Calculated properties

When NbWSSe3 (P3m1) is calculated with PBE+D3(BJ), the volume per atom is 19.8 Å3/atom. When dhcp copper is calculated with MACE-MPA-0 (machine-learned potential), the volume per atom is 12.0 Å3/atom. Experiment gives Cu (Fm-3m) a volume of 11.81 Å³/atom (diffraction). We ran LDA on NbSi3C2Ge2 (P3m1) and found that its volume per atom is 14.2 Å3/atom. When Fe2Co3Ni3 (P-4m2) (+0.75% (001) biaxial strain) is calculated with PBEsol, the volume per atom is 10.6 Å3/atom. When HfTa2N3 (P-3m1) is calculated with PBE, the volume per atom is 11.0 Å3/atom. When YNi2Al3 (P6/mmm) (-4.5% (11-20) biaxial strain) is calculated with PBEsol, the volume per atom is 14.7 Å3/atom. When La2ZnZrO6 (R-3) is calculated with MACE-MPA-0 (machine-learned potential), the volume per atom is 13.7 Å3/atom. When Zn2SSe (P3m1) is calculated with PBEsol, the volume per atom is 20.8 Å3/atom. When MnFeNi2 (Cmmm) (+2.4% biaxial strain in the (100) plane) is calculated with PBEsol, the volume per atom is 11.2 Å3/atom. When Th3B2C3 (P2/m) (-2% uniaxial strain along [001]) is calculated with PET-MAD-S 1.6 (machine-learned potential), the volume per atom is 15.4 Å3/atom. We ran LDA on Mn3AlSi (Pm-3m) (at a pressure of 10 GPa) (remark: doubtful) and found that its volume per atom is 13.1 Å3/atom. When ErV4Cr4Fe4 (I4/mmm) is calculated with PBE, the volume per atom is 13.1 Å3/atom. When Sr2BiNbS6 (P4/mmm) is calculated with PBE, the volume per atom is 26.0 Å3/atom. We ran rVV10 on 6H-PbI2 (P3m1) and found that its volume per atom is 42.8 Å3/atom. Experiment gives it a volume of 41.84 Å³/atom (diffraction). We ran rev-vdW-DF2 on α-MgCl2 (R-3m) and found that its volume per atom is 22.1 Å3/atom. As measured, it has a volume of 21.88 Å³/atom (diffraction). When Bi2Pd (I4/mmm) ([110] axis strained uniaxially by -2.4%) is calculated with optB88-vdW, the volume per atom is 25.2 Å3/atom. When unstrained Bi2Pd (I4/mmm) is measured, the volume is 24.46 Å³/atom (diffraction).